Computed values

DFT (PBEsol) gives paraelectric LiNbO3 (space group R-3c) (at 9 GPa) a volumetric strain of -5.064 %.
When Al0.5In0.5N (alloy, wurtzite, P63mc) is measured, the optical gap is 2.56 eV (film, sputtered on sapphire, degenerate n-type 10^20-10^21 cm-3, Burstein-Moss shifted). revPBE predicts that InAlN2 (space group P3m1) (at 6 GPa) has a calculated minimum direct band gap of 1.075 eV.
GLLB-SC predicts that hexagonal Y<sub>3</sub>CF<sub>5</sub> (space group P-62m) (pressure: 4 GPa) has a calculated energy band gap of 2.47 eV.
DFT (PBE) predicts that rhombohedral Cs<sub>3</sub>RbClI<sub>3</sub> (space group R-3m) has a calculated energy band gap of 3.81 eV.
PBE+D3(BJ) gives trigonal WVSe<sub>4</sub> (space group P-3m1) (using the WMoSe<sub>4</sub> cell parameters) a calculated energy band gap of 0.00 eV.
HSE06@PBE gives orthorhombic MgInAlO<sub>4</sub> (space group Imma) (+2% uniaxial deformation along [001], cell otherwise fixed) a calculated minimum direct band gap of 4.184 eV.
PET-OMAD-S+D3(BJ) (machine-learned potential) gives Hf2ZrS6 (space group P-3m1) (-0.75% biaxial strain in the (0001) plane) a volume per atom of 20.1 Å³ per atom.
DFT (PBEsol) predicts that rhombohedral BiAlSe<sub>3</sub> (space group R3c) has a theoretical density of 6.400 g/cm³, a mean NN distance of 2.601 Å, a lattice parameter a of 6.957 Å, a unit-cell parameter c of 17.56 Å and an average of the 2 shortest interatomic distances from the Se site of 2.583 Å.
SevenNet-0 (machine-learned potential) gives Mn6RuPtN2 (space group P4/mmm) a frequency of the lowest Γ-point optical mode (negative values denote imaginary frequencies) of -114.7 cm^-1.
Experiment gives GaP (F-43m) a shear modulus of 56.5 GPa, a Young's modulus of 140 GPa, a C11 of 142 GPa (293 K), a C12 of 62 GPa (zincblende, 300 K), a C44 of 70.5 GPa (cubic, single crystal) and a Poisson's ratio of 0.244 (isotropic average of measured elastic constants). PET-MAD-S 1.6 (machine-learned potential) predicts that zincblende GaP has a Hill-averaged shear modulus G<sub>H</sub> of 49.70 GPa, a Hill Young's modulus E<sub>H</sub> of 123.0 GPa, an elastic constant C<sub>11</sub> of 123.2 GPa, an elastic constant C<sub>12</sub> of 55.53 GPa, an elastic constant C<sub>44</sub> of 64.34 GPa and a ν<sub>VRH</sub> of 0.237.
WC gives rhombohedral La<sub>2</sub>FeScO<sub>6</sub> (space group R-3) (+3% uniaxial deformation along [0001], cell otherwise fixed) a largest local magnetic moment (spin contribution) of 3.987 μB.
DFT (PBE) gives ThCr2Si2-type PrCo2Si2 (space group I4/mmm) (-1.6% biaxial strain in the (001) plane) (remark: doubtful: the cells may be in different spin or electronic states, so their differences needn't come from the stated change) a volume per atom of 15.0 Å³ per atom.